Simulation summary

zinc silicon nitride [R-3m, No. 166] / HSE06@PBE / computed E_g^dir 4.085 eV
WO2F2 [Pmc21], sheet, 2 layers / DFT (PBE) / conduction band minimum below the vacuum level 6.80 eV
Hf2ZrBC2 [P3m1, No. 156], Nb_Zr defect, 1 of 4 replaced / vdW-DF2 / DOS within ~0.4 eV of E_F 0.250 states/eV per atom
SnSi4Ge5 [Cm], neutral Si-on-Ge antisite (site 3 of 5), 30-atom cell, from the pure elements / DFT (PBEsol) / formation enthalpy -0.01 eV
NbWS4 [Pmmn, No. 59], free-standing 2D crystal, 1L / PET-MAD-S 1.6 (machine-learned potential) (remark: doubtful: it includes the strain energy of another functional's geometry) / formation enthalpy -1.08 eV per atom
wolframite-type ScTaO4 [P2/c] / DFT (LDA) / closest atom–atom distance 1.889 Å
PbFCl [Pmmn, No. 59], O_F defect, -2% biaxial strain in the (100) plane, 1/8 doping / r²SCAN+rVV10 / computed largest energy gap near the Fermi level 3.335 eV / computed energy gap between occupied and unoccupied states 0.047 eV [expt.: undoped PbFCl (P4/nmm): optical gap = 4.59 eV (single crystal, transmission edge)]
VTaTe4 [P2/m, No. 10], free-standing 2D crystal, 2 ML / DFT (LDA) / DOS within ~0.2 eV of E_F 0.708 states/eV per atom / spin polarisation of the electronic states near the Fermi level -1.48 % / highest spin moment of any atom 0.702 μ_B
chalcopyrite zinc germanium phosphide (110), thickness t = 5.8 Å / hybrid DFT (HSE06) / computed band gap 0.92 eV [expt.: bulk ZnGeP2 (I-42d): band gap = 2.0 eV (single crystal, absorption edge and electroreflectance)]
YSc2N3 [Cmcm, No. 63], Ge_N defect (next to 5 Sc and 1 Y), 1 of 12 replaced / DFT (PBEsol) (remark: doubtful: it includes the strain energy of another functional's geometry) / substitution energy E_sub 5.64 eV
PbSi3C2Ge2 [Pm, No. 6] / PET-MAD-S 1.6 (machine-learned potential) (remark: doubtful: it relaxed to a cell whose proportions differ from the given one's by over 8%) / formation enthalpy 0.39 eV per atom
Ta2CN [P3m1], neutral Ta vacancy (next to 3 C and 1 N), 36-atom cell / DFT (r2SCAN) / DOS within ~0.4 eV of E_F 0.383 states/eV per atom
Ge2TeSe, sheet / DFT (r2SCAN) (remark: doubtful: it includes the strain energy of another functional's geometry) / alloy formation energy referenced to the corresponding GeTe and GeSe sheets 7.401 meV atom⁻¹
ordered Zn0.5Cd0.5Bi2O6 [Pm, No. 6] / HSE03 / computed band gap 0.68 eV
mercury sulfide, (110)-oriented slab, ~12 Å thick / WC / conduction band minimum below the vacuum level 5.07 eV
selenium disulfide [C2, No. 5] / PBE+D3(BJ) / ρ 3.406 g/cm^3 / avg. NN distance r_NN 2.145 Å / lattice parameter c 4.676 Å / β (conventional cell) 90.66 deg / mean separation ⟨d⟩ between selenium and its 2 closest neighbors 2.273 Å / mean separation ⟨d⟩ between sulfur and its 2 closest neighbors 2.177 Å
rocksalt zinc oxide [Fm-3m, No. 225] / DFT (PBE) / a-axis lattice constant 4.338 Å [expt.: a = 4.275 Å (rocksalt, high-pressure phase, X-ray diffraction)]
Li4ZrPbO6 [C2, No. 5] / DFT (r2SCAN) (remark: doubtful: it includes the strain energy of another functional's geometry) / excess enthalpy over a mechanical mixture of C2/c Li2ZrO3 and C2/c Li2PbO3 16.44 meV atom⁻¹
ordered GaTe0.5Se0.5 [P6_3mc, No. 186], free-standing 2D crystal, 4 ML / PBE+D3(BJ) / computed E_g^dir 0.444 eV [expt.: GaTe0.5Se0.5 (alloy, monoclinic, C2/m): band gap = 1.8 eV (nanostructure, photoluminescence)]
rhombohedral bismuth ferrite, neutral V_Bi defect, supercell size: 30 atoms / DFT (PBE) / total magnetic moment per cell 1 μ_B / highest spin moment of any atom 3.436 μ_B
ordered Ga0.5Al0.5BN2 [Cm, No. 8] / DFT (PBE) / hole eff. mass (directional harmonic avg.) 0.689 m_e
lead(II) bromide [Cmce, No. 64] / r²SCAN+rVV10 / volume per atom 36.0 Å³ per atom [expt.: PbBr2 (Pnma): volume = 30.32 Å³/atom (diffraction)]
In2TeS, sheet / DFT (PBEsol) (remark: doubtful) / ionisation energy 5.52 eV
Ga5AlSb6 [C222, No. 21] / PBE+D3(BJ) (remark: doubtful: it includes the strain energy of another functional's geometry) / formation enthalpy -0.11 eV per atom
ordered Zr0.5Ti0.5Te2 [P2/m, No. 10], free-standing 2D crystal, 2 ML / rev-vdW-DF2 / work function φ 5.10 eV
Ga3N2As [I-4m2], (100) surface, 7.0 Å film / PBE+D3 / DOS within ~0.2 eV of E_F 0.093 states/eV per atom
WMo2 (0001) [P-3m1, No. 164], thickness t = 10.9 Å / DFT (r2SCAN) / avg. NN distance r_NN 2.600 Å / height difference between the highest and lowest nuclei in the film 9.527 Å / closest atom–atom distance 2.467 Å
ordered PtSe1.5Te0.5 [P-3m1, No. 164], neutral V_Se defect (site 2 of 3), supercell size: 36 atoms / PBE+D3(BJ) / DOS within ~0.4 eV of E_F 0.357 states/eV per atom
ramsdellite MnO2 [Pnma], (100) surface, 13.6 Å film / DFT (r2SCAN) (remark: not the ground state) / highest spin moment of any atom 2.479 μ_B
La4S5O [Cm, No. 8] / MACE-MPA-0 (machine-learned potential) / min. optical phonon freq. at Γ (imag. as negative) 56.71 cm-1
orthorhombic platinum monogermanide (010), thickness t = 9.2 Å / DFT (r2SCAN) / work function φ 4.95 eV
sodium orthostannate [P-1, No. 2], neutral V_Sn defect, supercell size: 36 atoms / B3LYP (remark: doubtful) / computed largest energy gap near the Fermi level 2.496 eV